Simulation summary

Crystal & Symmetry & Case & Functional & Remark & Result & measured \\
\hline
ordered Si$_{0.5}$Ge$_{0.5}$ & P$\bar{6}$m2 & +3.6% biaxial strain in the (0001) plane, other dimensions held & PBE0 & - & calculated lowest direct band-gap energy E$_{dir}$ 1.247 eV & - \\
Al1 B3 N4 & P$\bar{4}$3m & - & GGA-PBEsol & - & average electron effective mass 0.40 m_e & - \\
C2 Si1 Ti1 & P$\bar{4}$m2 & - & DFT-LDA & - & ΔE$_f$ -0.11 eV per atom & - \\
ordered Hf$_{0.25}$Ti$_{0.75}$C & Pm$\bar{3}$m & - & GGA-PBEsol & - & calculated band gap 0.00 eV & - \\
rock-salt LaSe & Fm-3m & - & PET-OMat-S (machine-learned potential) & without LO-TO splitting & maximum zone-center phonon frequency (no LO-TO splitting) 175 cm^-1 & - \\
ordered Ga$_{0.5}$Al$_{0.5}$N & P3m1 & - & HSEsol & - & calculated lowest direct band-gap energy E$_{dir}$ 4.073 eV & - \\
K2 S1 & Fm$\bar{3}$m & - & r2SCAN meta-GGA & - & V/N 33.9 Å3/atom & volume 33.65 Å³/atom (diffraction) \\
Hf1 N4 Nb2 W1 & P$\bar{6}$m2 & - & GGA-PBEsol & - & average DOS within approximately ±0.2 eV of the Fermi level 0.347 states/eV per atom; Hill shear modulus 182.4 GPa; isotropic Young's modulus in the Voigt–Reuss–Hill (VRH) scheme 462.9 GPa; elastic constant C$_{11}$ 606.0 GPa; elastic constant C$_{12}$ 206.3 GPa; elastic constant C$_{13}$ 191.8 GPa & - \\
O3 Se1 Sr4 & Pm$\bar{3}$m & - & GGA-PBE & - & v$_t$ (polycrystal) 3.053 km/s; elastic-constant Debye temperature T$_D$ 360.6 K & - \\
fcc Ti & - & - & r2SCAN meta-GGA & - & average DOS within approximately ±0.2 eV of the Fermi level 1.555 states/eV per atom; average Fermi velocity 3.517 10⁵ m/s; Drude plasma energy ħω_p averaged over directions 5.641 eV; direction-averaged ρλ 5.941 10⁻¹⁶ Ω m² & Ti (P63/mmc): plasma energy 2.52 eV (Drude fit by eye to infrared optical constants) \\
Li2 N2 Zr1 & P$\bar{3}$m1 & -1.6% biaxial strain in the (0001) plane & GGA-PBEsol & - & average electron effective mass 0.63 m_e & - \\
Al2 Ga1 N3 & I4/mmm & +2% uniaxial strain along [100] & GGA-PBEsol & doubtful & hole eff. mass (directional harmonic avg.) 0.699 m_e & - \\
antifluorite Na$_2$S & Fm$\bar{3}$m & +2% biaxial strain in the (001) plane & AM05 & - & calculated lowest direct band-gap energy E$_{dir}$ 2.457 eV & - \\
Hg2 S3 Zn1 & P3m1 & - & r2SCAN meta-GGA & - & average electron effective mass 0.06 m_e & - \\
Ca1 Ga1 H1 Sn1 & P3m1 & - & PET-OMAD-S (machine-learned potential) & - & Hill shear modulus 25.31 GPa; isotropic Young's modulus in the Voigt–Reuss–Hill (VRH) scheme 64.00 GPa; elastic constant C$_{11}$ 98.94 GPa; elastic constant C$_{12}$ 36.79 GPa; elastic constant C$_{13}$ 28.37 GPa; elastic constant C$_{33}$ 49.80 GPa & - \\
NaN3 & R-3m & - & WC & without LO-TO splitting & maximum zone-center phonon frequency (no LO-TO splitting) 2190 cm^-1 & - \\
Al3 Mo1 & Pm$\bar{3}$m & - & r2SCAN meta-GGA & - & net magnetization 0.32 Bohr magnetons per atom & - \\
2H-SiC & P6$_3$mc & - & HSE06@PBE & - & calculated band gap 3.20 eV & band gap 3.3 eV (2H, indirect) \\
half-Heusler TiPdGe & - & - & PET-OMat-S (machine-learned potential) & - & bulk modulus 135 GPa & - \\
cubic ReO$_3$ & - & - & GGA-PBE & - & average Fermi velocity 8.752 10⁵ m/s & - \\
zinc-blende ZnS & F-43m & at 12 GPa & AM05 & - & hole eff. mass (directional harmonic avg.) 0.371 m_e & ZnS (zincblende, F-43m) at ambient pressure: hole mass 0.59 m_e (300 K) \\
Pt & - & - & GGA-PBEsol & - & ν$_H$ 0.394; longitudinal wave speed c$_L$ in a polycrystal 4.201 km/s; v$_t$ (polycrystal) 1.757 km/s; elastic-constant Debye temperature T$_D$ 240.1 K & Poisson's ratio 0.39 (fcc, 293 K), longitudinal speed of sound 4.08 km/s (polycrystal), transverse speed of sound 1730 m/s (293 K), Debye temperature 240 K (low-temperature value) \\
C2 Ta1 Zr1 & P4/mmm & - & GGA-PBEsol & - & elastic-constant Debye temperature T$_D$ 645.1 K & - \\
PtCuAl4 & I422 & - & optB88-vdW & - & V/N 16.1 Å3/atom & - \\